According to DFT-r2SCAN, NbWGeSi$_3$ (Cm, No. 8) has a D$_{calc}$ of 8.335 g/cm³, a mean nearest-neighbour distance of 2.640 Å, a unit cell dimension a of 8.689 Å, a b of 3.271 Å, a lattice parameter c of 6.552 Å and a β (conventional cell) of 111.9 °.
At the HSE06+D3 level, GaAlSSe$_2$ (R3m, No. 160) shows a D$_{calc}$ of 4.324 g/cm³, a mean nearest-neighbour distance of 2.359 Å, a unit cell dimension a of 3.696 Å, a lattice parameter c of 27.92 Å and an average nearest-neighbor distance at the 6-coordinate Al site of 2.513 Å.
At the DFT-PBEsol level, KNaO (R3m, No. 160) shows a D$_{calc}$ of 2.288 g/cm³, a mean nearest-neighbour distance of 2.453 Å, a unit cell dimension a of 3.959 Å and an average nearest-neighbor distance at the 3-coordinate Na site of 2.344 Å.
At the DFT-HSE06 level, Co$_2$SbAsTe$_2$ (P2$_1$, No. 4) shows a D$_{calc}$ of 8.326 g/cm³, a mean nearest-neighbour distance of 2.495 Å, a unit cell dimension a of 6.094 Å, a b of 6.098 Å, a lattice parameter c of 6.117 Å and a β (conventional cell) of 90.58 °.
At the DFT-r2SCAN level, LaNaGeO$_4$ (P4/nmm, No. 129) shows a D$_{calc}$ of 5.586 g/cm³, a mean nearest-neighbour distance of 2.062 Å, a unit cell dimension a of 3.585 Å and an average nearest-neighbor distance at the 5-coordinate Ge site of 1.855 Å.
According to DFT-HSE06, ZnRuK$_2$C$_6$N$_6$ (Fm$\bar{3}$m, No. 225) has a D$_{calc}$ of 2.230 g/cm³, a mean nearest-neighbour distance of 1.606 Å, a unit cell dimension a of 10.61 Å and an average nearest-neighbor distance at the 24-coordinate K site of 3.796 Å.
According to DFT-HSE06, K$_2$CsI$_3$ (P$\bar{3}$m1, No. 164) has a D$_{calc}$ of 3.277 g/cm³, a mean nearest-neighbour distance of 3.645 Å, a unit cell dimension a of 5.196 Å, a lattice parameter c of 12.82 Å and an average nearest-neighbor distance at the 6-coordinate I site of 3.687 Å.
At the DFT-r2SCAN level, Ca$_2$Ge (dicalcium germanide) (Fm$\bar{3}$m, No. 225) (-1.5% (001) biaxial strain) shows a D$_{calc}$ of 2.812 g/cm³, a mean nearest-neighbour distance of 3.083 Å, a minimum first-shell distance around Ge of 3.083 Å, a longest Ge bond length in the first coordination shell of 3.083 Å and a (001) out-of-plane strain of 0.495 %.
According to DFT-r2SCAN, SnMgBa$_4$ (P4/mmm, No. 123) has a D$_{calc}$ of 3.898 g/cm³, a mean nearest-neighbour distance of 3.673 Å, a unit cell dimension a of 4.360 Å, a lattice parameter c of 15.51 Å and an average nearest-neighbor distance at the 8-coordinate Sn site of 3.606 Å.
At the DFT-r2SCAN level, Mo$_2$RuNb (F$\bar{4}$3m, No. 216) shows a D$_{calc}$ of 10.23 g/cm³, a mean nearest-neighbour distance of 2.730 Å, a unit cell dimension a of 6.304 Å and an average nearest-neighbor distance at the 8-coordinate Ru site of 2.730 Å.
At the DFT-r2SCAN level, BaSr2Sc3Sn3H3 (R32) shows a D$_{calc}$ of 4.593 g/cm³, a mean nearest-neighbour distance of 2.573 Å, a unit cell dimension a of 8.560 Å, a lattice parameter c of 13.79 Å and a d$_{avg}$ (Sc site to first-shell neighbours) of 2.298 Å.
According to DFT-r2SCAN, Sc2Cu2GeSn (P3m1) has a D$_{calc}$ of 6.385 g/cm³, a mean nearest-neighbour distance of 2.611 Å, a unit cell dimension a of 4.259 Å, a lattice parameter c of 6.761 Å and an average nearest-neighbor distance at the 14-coordinate Sc site of 3.056 Å.
At the DFT-r2SCAN level, CoY$_2$Ge (Amm2, No. 38) shows a D$_{calc}$ of 6.013 g/cm³, a mean nearest-neighbour distance of 2.702 Å, a unit cell dimension a of 3.939 Å, a b of 4.074 Å, a lattice parameter c of 10.65 Å and an average nearest-neighbor distance at the 9-coordinate Co site of 2.863 Å.
At the r2SCAN+D3(BJ) level, Bi$_2$SSe$_2$ (C2/m, No. 12) shows a D$_{calc}$ of 6.938 g/cm³, a mean nearest-neighbour distance of 2.736 Å, a unit cell dimension a of 14.59 Å, a b of 4.074 Å, a lattice parameter c of 9.864 Å and a β (conventional cell) of 96.73 °.
According to r2SCAN+D3(BJ), RuOI$_2$ (Immm, No. 71) has a D$_{calc}$ of 6.303 g/cm³, a mean nearest-neighbour distance of 2.290 Å, a unit cell dimension a of 3.720 Å, a b of 3.997 Å, a lattice parameter c of 13.14 Å and an average nearest-neighbor distance at the 2-coordinate Ru site of 1.860 Å.
At the DFT-r2SCAN level, Au$_2$KCs$_3$As$_2$ (Pm, No. 6) shows a D$_{calc}$ of 5.742 g/cm³, a mean nearest-neighbour distance of 3.060 Å, a unit cell dimension a of 6.472 Å, a b of 6.697 Å, a lattice parameter c of 6.947 Å and a β (conventional cell) of 109.5 °.
At the DFT-r2SCAN level, gamma-magnesium orthogermanate ([001] axis strained uniaxially by +2.4%) shows a D$_{calc}$ of 4.348 g/cm³, a mean nearest-neighbour distance of 1.865 Å, a minimum first-shell distance around Mg of 2.053 Å, a longest Mg bond length in the first coordination shell of 2.100 Å and a mean transverse normal strain of -0.645 %. When unstrained Mg2GeO4 (spinel, Fd-3m) is measured, the density is 4.38 g/cm³.
At the DFT-r2SCAN level, BaPb2Br5Cl (Cm) shows a D$_{calc}$ of 4.992 g/cm³, a mean nearest-neighbour distance of 3.043 Å, a unit cell dimension a of 18.01 Å, a b of 4.802 Å, a lattice parameter c of 7.642 Å and a β (conventional cell) of 96.59 °.
According to DFT-r2SCAN, KLiIn2Se4 (I-4) has a D$_{calc}$ of 4.130 g/cm³, a mean nearest-neighbour distance of 2.677 Å, a unit cell dimension a of 6.977 Å and an average nearest-neighbor distance at the 4-coordinate K site of 3.165 Å.
According to rVV10, PN2F5 (P1) has a D$_{calc}$ of 2.011 g/cm³, a mean nearest-neighbour distance of 1.463 Å, a minimum first-shell distance around F of 1.568 Å and a longest F bond length in the first coordination shell of 1.610 Å.
According to DFT-r2SCAN, NaBeSb (P4/nmm) has a D$_{calc}$ of 3.984 g/cm³, a mean nearest-neighbour distance of 2.761 Å, a unit cell dimension a of 4.208 Å, a lattice parameter c of 7.237 Å and an average nearest-neighbor distance at the 4-coordinate Sb site of 2.568 Å. In experiments on NaBeSb (Ni2In type, P63/mmc), the density is 3.71 g/cm³ (directly measured density).
According to DFT-r2SCAN, ZnPdLaCa (F$\bar{4}$3m, No. 216) has a D$_{calc}$ of 6.019 g/cm³, a mean nearest-neighbour distance of 3.156 Å, a unit cell dimension a of 7.288 Å and an average nearest-neighbor distance at the 8-coordinate Zn site of 3.156 Å.
At the DFT-r2SCAN level, BaAl$_2$O$_4$ (barium aluminate) (I4$_1$/a, No. 88) shows a D$_{calc}$ of 4.596 g/cm³, a mean nearest-neighbour distance of 1.918 Å, a unit cell dimension a of 6.277 Å, a lattice parameter c of 9.363 Å and an average nearest-neighbor distance at the 4-coordinate Al site of 1.832 Å. As measured, BaAl2O4 (P63) has a density of 3.99 g/cm³.
According to DFT-r2SCAN, RhAs (rhodium monoarsenide) (P6$_3$/mmc, No. 194) has a D$_{calc}$ of 9.152 g/cm³, a mean nearest-neighbour distance of 2.532 Å, a unit cell dimension a of 3.691 Å, a lattice parameter c of 5.469 Å and an average nearest-neighbor distance at the 6-coordinate As site of 2.532 Å. When RhAs (cherepanovite, Pnma) is measured, the density is 9.72 g/cm³.
At the r2SCAN+D3(BJ) level, SnTaS$_2$Se$_2$ (P3m1, No. 156) shows a D$_{calc}$ of 6.472 g/cm³, a mean nearest-neighbour distance of 2.577 Å, a unit cell dimension a of 3.513 Å, a lattice parameter c of 12.53 Å and an average nearest-neighbor distance at the 6-coordinate Sn site of 2.634 Å.
At the DFT-PBEsol level, GaSc$_2$N$_3$ (Pmmn, No. 59) shows a D$_{calc}$ of 5.253 g/cm³, a mean nearest-neighbour distance of 2.163 Å, a unit cell dimension a of 3.109 Å, a b of 4.453 Å, a lattice parameter c of 9.210 Å and an average nearest-neighbor distance at the 6-coordinate Ga site of 2.160 Å.
At the DFT-r2SCAN level, CrReNi8 (P4/m) shows a D$_{calc}$ of 10.85 g/cm³, a mean nearest-neighbour distance of 2.460 Å, a unit cell dimension a of 5.568 Å, a lattice parameter c of 3.493 Å and an average nearest-neighbor distance at the 12-coordinate Re site of 2.495 Å.
According to DFT-r2SCAN, SnSiGe$_2$ (P$\bar{4}$m2, No. 115) has a D$_{calc}$ of 4.894 g/cm³, a mean nearest-neighbour distance of 2.486 Å, an average distance from Si to its 4 nearest neighbors of 2.445 Å and an average distance from Sn to its 4 nearest neighbors of 2.609 Å.
At the DFT-r2SCAN level, MoSe$_3$ (molybdenum triselenide) (P6$_3$22, No. 182) (remark: doubtful: the cell's symmetry or starting geometry may have kept it from a lower structure) shows a D$_{calc}$ of 5.919 g/cm³, a mean nearest-neighbour distance of 2.479 Å, a unit cell dimension a of 6.299 Å, a lattice parameter c of 5.435 Å and a d$_{avg}$ (Se site to first-shell neighbours) of 2.479 Å.
According to DFT-r2SCAN, Hf2SnBiSb2 (Cm) has a D$_{calc}$ of 10.47 g/cm³, a mean nearest-neighbour distance of 2.994 Å, a unit cell dimension a of 8.211 Å, a b of 8.209 Å, a lattice parameter c of 9.649 Å and a β (conventional cell) of 115.2 °.
According to DFT-r2SCAN, AlW$_4$C$_2$As (P$\bar{6}$m2, No. 187) has a D$_{calc}$ of 13.35 g/cm³, a mean nearest-neighbour distance of 2.277 Å, a unit cell dimension a of 3.105 Å, a lattice parameter c of 12.84 Å and an average nearest-neighbor distance at the 3-coordinate W site of 2.125 Å.
According to DFT-PBEsol, A15 niobium-tin has a D$_{calc}$ of 9.093 g/cm³, a mean nearest-neighbour distance of 2.705 Å, a unit cell dimension a of 5.256 Å and an average distance from Sn to its 12 nearest neighbors of 2.938 Å. Experimentally, it has a density of 8.92 g/cm³ and a = 5.29 Å (X-ray diffraction).